At the LDA level, a (0001) film of Fe3Co2 (about 8 Å thick ({111} on the underlying cubic axes), with Pd for the outermost Co) shows a theoretical band gap of 0.0 eV.

According to HSE06@PBE, a (11-20) slab of K2PtC2 (P-3m1) (7.6 Å slab) has a theoretical band gap of 1.1 eV.

At the revPBE level, La2Al2I (P63/mmc) shows a theoretical band gap of 0.0 eV.

At the r²SCAN level, a sheet of 2H-WTe2 (P63/mmc) (4 layers) shows a theoretical band gap of 1.0 eV. Measurements on WTe2 (1T' monolayer, Pmn21) find a band gap of 0.06 eV (monolayer, film, ARPES).

According to GW (G0W0@PBE), YScSi2O7 (C2) has a theoretical band gap of 7.7 eV.

At the HSE06 level, zincblende mercuric sulfide (remark: doubtful: the run may have ended in a false, metastable or unconverged electronic or spin state) shows a theoretical band gap of 0.0 eV. Experimentally, HgS (F-43m) has an optical gap of 0.54 eV (film, absorption edge from transmission and reflection).

At the HSEsol level, Al4BAs5 (R3m) shows a theoretical band gap of 0.9 eV.

At the AM05 level, YCo3B2 (P6/mmm) shows a theoretical band gap of 0.0 eV. In experiments on it, the band gap is 0 eV (a metal, no gap).

According to PBE, a (001) film of Co (about 9 Å thick, with Cu for the outermost Co) has a theoretical band gap of 0.0 eV.

According to r²SCAN, a (001) slab of indium sesquioxide (In2O3) (C2/c) (5.3 Å slab) has a theoretical band gap of 2.0 eV. Measurements on bulk In2O3 (cubic bixbyite, Ia-3) find a band gap of 2.9 eV.

At the HSE06@PBE level, Ga6PN5 (P31m) shows a theoretical band gap of 2.2 eV.

At the PBEsol level, a film with its surfaces parallel to the (100) planes of Na3Sn (with a thickness of about 10 Å) shows a theoretical band gap of 0.0 eV.

At the rSCAN level, the (11-20) surface of HfSe (P-6m2) (3.5 Å film) shows a theoretical band gap of 0.0 eV.

According to r²SCAN, AlN (F-43m) has a theoretical band gap of 4.0 eV. When AlN (F-43m) is measured, the band gap is 5.34 eV (zinc blende, indirect).

According to HSE06@PBE, a (110) slab of HfSnS4 (Imma) (5.1 Å slab) has a theoretical band gap of 2.1 eV.

At the GLLB-SC level, ZnCdC2O6 (R-3) shows a theoretical band gap of 5.5 eV.

According to r²SCAN, a film with its surfaces parallel to the (110) planes of NaBi (≈12-Å-thick layer, film plane {100} in the underlying cubic frame) has a theoretical band gap of 0.0 eV.

According to r²SCAN, a (010) slab of bismite (bismuth trioxide) (8.1 Å slab) has a theoretical band gap of 3.0 eV. Experiment gives bulk Bi2O3 (α, monoclinic, P21/c) a band gap of 2.8 eV.

At the PBE level, Ga3Bi3Al2O12 (R3) shows a theoretical band gap of 2.1 eV.

According to PBE, a (100) slab of Ga2AlNP2 (Imm2) (5.5 Å slab) has a theoretical band gap of 0.3 eV.

According to LDA, Mo3PtSSe4Te3 (Pm) has a theoretical band gap of 0.0 eV.

At the HSE06@PBE level, a (110) slab of zincblende gallium(III) phosphide (5.8 Å slab) shows a theoretical band gap of 1.1 eV. As measured, bulk GaP (zinc blende, F-43m) has a band gap of 2.26 eV (indirect).

At the WC level, CuAl2-type iron distannide (remark: not the ground state) shows a theoretical band gap of 0.0 eV.

According to HSE06@PBE, the (100) surface of InGa4P5 (Imm2) (4.0 Å film) has a theoretical band gap of 2.6 eV.